TaSn<sub>3</sub>SSe<sub>7</sub> [P3m1] by r2SCAN+D3(BJ) -> average volume per atom 24.8 Å³ per atom
Pt<sub>5</sub>CuP [P4/mmm], -1.5% biaxial strain in the (001) plane by r²SCAN -> average volume per atom 14.7 Å³ per atom
geikielite (MgTiO3) [R-3], -3% uniaxial strain along [0001] by PBEsol -> average volume per atom 10.0 Å³ per atom [measured: unstrained MgTiO3 (R-3): volume 10.25 Å³/atom (diffraction)]
Fe<sub>2</sub>Si [P4/mmm], no spin by r²SCAN -> average volume per atom 10.2 Å³ per atom
SrAuO<sub>2</sub> [C2/m], -0.5% uniaxial strain along [010] by PET-OMAD-S (machine-learned potential) -> average volume per atom 15.4 Å³ per atom
NbCo2NiSi5 [P3m1], +0.5% uniaxial strain along [1-100] by PBEsol -> average volume per atom 13.4 Å³ per atom
Mg2TiO4 [Imma], -2.4% biaxial strain in the (010) plane by PBEsol -> average volume per atom 10.4 Å³ per atom
FeZn<sub>3</sub>O<sub>4</sub> [Amm2], spins parallel by r²SCAN -> average volume per atom 12.0 Å³ per atom
N [P6<sub>3</sub>/mmc], -1% biaxial strain in the (0001) plane by LDA -> average volume per atom 17.3 Å³ per atom
AgCo<sub>8</sub> [I4/mmm] by SOGGA -> average volume per atom 11.0 Å³ per atom
Pb4CdTe5 [C2/m], at 1.5 GPa by GFN1-xTB (tight binding) -> average volume per atom 29.4 Å³ per atom
P4S9 [P21/c], +1% uniaxial strain along [100] by r2SCAN+D4 -> average volume per atom 25.3 Å³ per atom [measured: unstrained P4S9 (P21/c): volume 25.03 Å³/atom (diffraction)]
C<sub>5</sub>FeO<sub>5</sub> [C2/c], at 4.5 GPa by r2SCAN+D3(BJ) -> average volume per atom 12.3 Å³ per atom [measured: C5FeO5 (C2/c) at ambient pressure: volume 16.01 Å³/atom (diffraction)]
MnAl [Pm-3m] by SevenNet-l3i5 (machine-learned potential) -> average volume per atom 12.8 Å³ per atom
CsRb<sub>3</sub>Pd<sub>2</sub>H<sub>8</sub> [P-4], at 1 GPa by LDA -> average volume per atom 18.7 Å³ per atom
Hg<sub>2</sub>Ge<sub>2</sub>PAs<sub>3</sub> [Pc] by r²SCAN -> average volume per atom 24.7 Å³ per atom